Cr2CoO4 spinel was studied in revTPSS, where its lattice parameter a equals 8.323 Å. As measured, Cr2CoO4 (Fd-3m) has a = 8.34 Å (H1_1 (spinel type), diffraction).

orthorhombic LiBH4 was studied in LAK, where its lattice parameter a equals 7.085 Å, its b equals 4.387 Å and its c-axis lattice parameter equals 6.642 Å.

Fe2LuO4 [R-3m] was studied in BEEF-vdW, where its lattice parameter a equals 3.450 Å and its c-axis lattice parameter equals 25.537 Å. Experimentally, it has a = 3.44, c = 25.3 Å (rhombohedral layered, 300 K, hexagonal setting, diffraction).

Within revTPSS, Sc2CdS4 thiospinel is found to have a lattice parameter a of 10.783 Å. As measured, it has a = 10.733 Å (spinel).

Ti2CS MAX phase was studied in LAK, where its lattice parameter a equals 3.230 Å and its c-axis lattice parameter equals 11.289 Å. Experiment gives it a = 3.209, c = 11.21 Å (Ti4C2S2 type, 298 K).

tetragonal CdP2 was studied in PBE+D3, where its lattice parameter a equals 5.274 Å and its c-axis lattice parameter equals 19.767 Å. Experiment gives it a = 5.283, c = 19.808 Å (diffraction).

Within r²SCAN-L, alpha′-Ga2S3 [Cc] is found to have a lattice parameter a of 11.249 Å, a b of 6.457 Å, a c-axis lattice parameter of 7.066 Å and an angle β between lattice vectors a and c of 121.09 °. When Ga2S3 (Cc) is measured, a = 11.127, b = 6.412, c = 7.038 Å (monoclinic alpha'-Ga2S3, 300 K, powder XRD, on the paper's own axes).

Within HSEsol, Cs2Sb [Pnma] is found to have a lattice parameter a of 16.124 Å, a b of 6.340 Å and a c-axis lattice parameter of 11.005 Å. Measurements on it find a = 15.985, b = 6.319, c = 10.995 Å (diffraction, on the paper's own axes).

filled skutterudite Ru4EuSb12 was studied in BLYP, where its lattice parameter a equals 9.604 Å. As measured, it has a = 9.282 Å (filled skutterudite).

klockmannite CuSe [P63/mmc] was studied in LAK, where its lattice parameter a equals 4.066 Å and its c-axis lattice parameter equals 17.752 Å. When it is measured, a = 3.939, c = 17.25 Å (α, klockmannite, sub-cell, X-ray diffraction).

ScAu [Pm-3m] was studied in B3LYP, where its lattice parameter a equals 3.431 Å. In experiments on ScAu (Pm-3m), a = 3.37 Å (diffraction).

α-Rh2O3 was studied in revPBE, where its lattice parameter a equals 5.203 Å and its c-axis lattice parameter equals 14.125 Å. When it is measured, a = 5.127 Å (I, corundum, 298 K).

Within r²SCANh, AlB2-type HfB2 [P6/mmm] is found to have a lattice parameter a of 3.133 Å and a c-axis lattice parameter of 3.479 Å. In experiments on HfB2 (P6/mmm), a = 3.14, c = 3.47 Å (C32).

Within r²SCAN0, AgGaTe2 [I-42d] is found to have a lattice parameter a of 6.355 Å and a c-axis lattice parameter of 12.037 Å. Experimentally, AgGaTe2 (I-42d) has a = 6.301, c = 11.96 Å (chalcopyrite, 298 K).

Within r²SCANh, zinc-blende CdTe [F-43m] is found to have a lattice parameter a of 6.554 Å. Experimentally, it has a = 6.482 Å (zinc blende).

niggliite (SnPt) was studied in BEEF-vdW, where its lattice parameter a equals 4.211 Å and its c-axis lattice parameter equals 5.563 Å. In the lab, it shows a = 4.101, c = 5.441 Å (diffraction).